DFT results

revTPSS gives TiSe2 [P42/nmc] a near-Fermi-level density of states (DOS, window half-width ≈ 0.2 eV) of 0.421 states/eV per atom. r2SCAN meta-GGA gives Al$_{4}$Ni$_{3}$Pt [R3] a near-Fermi-level density of states (DOS, window half-width ≈ 0.2 eV) of 0.250 states/eV per atom. HSE06+D3(BJ)-ATM predicts that InY$_{2}$N$_{3}$ [P$\bar{3}$m1] (at 5 GPa) has a calculated bandgap of 2.3 eV. DFT (PBEsol) gives ZrTiO$_{4}$ [Cmmm] (cell parameters taken from HfZrO$_{4}$) a m$_{h}$* (harmonic average over directions) of 2.135 m0. PET-OMat-S+D3(BJ) (machine-learned potential) predicts that 2H epsilon-gallium monoselenide has a cell volume per atom of 24 A^3/atom. In experiments on it, the volume is 24.14 Å³/atom (diffraction). DFT (PBE) predicts that Ba$_{2}$CsAsCl$_{2}$ [P$\bar{6}$m2] has a formation energy per atom of -1.7 eV/atom. DFT (PBEsol) predicts that Nb2CN [P3m1] (+3% biaxial strain in the (0001) plane) has a near-Fermi-level density of states (DOS, window half-width ≈ 0.2 eV) of 0.579 states/eV per atom, a ⟨v$_{F}$⟩ of 4.465 10⁵ m/s and an average in-plane stress (σ$_{xx}$ + σ$_{yy}$)/2 (tensile > 0) of 1.255 GPa. GFN1-xTB (tight binding) gives 2H-tungsten(IV) selenide (+1.6% strain applied along the [1$\bar{1}$00] axis) a strain energy of 2.577 meV atom⁻¹ and a uniaxial stress (tension positive) of 2.676 GPa. DFT-LDA predicts that SnInAu [Cm] has an a-axis length of 15.36 Å, a b-axis lattice constant of 4.613 Å, a c of 6.508 Å, a calculated density of 10.26 g/cm3, a mean nearest-neighbour distance of 2.810 Å and an interaxial angle β in the conventional cell of 114.9 deg. MACE-MPA-0 (machine-learned potential) gives NiSn3P4 [I-42m] a lowest Γ-point phonon frequency excluding acoustic modes (imaginary reported as negative) of 64.24 cm-1. SevenNet-0 (machine-learned potential) gives Al$_{3}$BSb$_{4}$ [P$\bar{4}$3m] (-1% strain applied along the [001] axis) a cell volume per atom of 27 A^3/atom. DFT (PBE) gives Sn2Ge2SeTe3 [Cm] (-0.8% uniaxial strain along [001]) (remark: doubtful) a m$_{h}$* (harmonic average over directions) of 0.169 m0.